formula  space group  case  measured  method  result
Y8AlSi2O20As  P1  (01-1)-oriented surface  -  r2SCAN  surface energy 1.20 J/m2
NiIrSb  P63/mmc  -  -  r2SCAN  volume 14.9 Å³/atom
calcite-type CdCO3  -  -  bulk modulus 98 GPa (powder, 295 K, X-ray P-V data to 7.3 GPa)  r2SCAN  bulk modulus 106 GPa
Ac3GeSe2  Immm  (010)-oriented surface  -  r2SCAN  surface energy 0.59 J/m2
Fe2Si2O7  C2/m  -  -  r2SCAN+U  formation energy -2.43 eV/atom
TiTa3Co8Ga3Si  Pm-3m  -  -  r2SCAN  density 10.66 g/cm³; energy above competing phases 15 meV/atom; cohesive energy 5.41 eV/atom; states at Fermi level 0.19 per eV per atom
MoTaLiO6  P-421m  -  -  derived from HSE06, and from the study of self-trapping (r2SCAN, with the carrier's self-interaction removed), with any spin-orbit correction  calculated band gap, with any spin-orbit shift, less the depth of the self-trapped electron's level 2.37 eV
Ga4Co3Fe  P4/mmm  -  -  r2SCAN  formation energy -0.14 eV/atom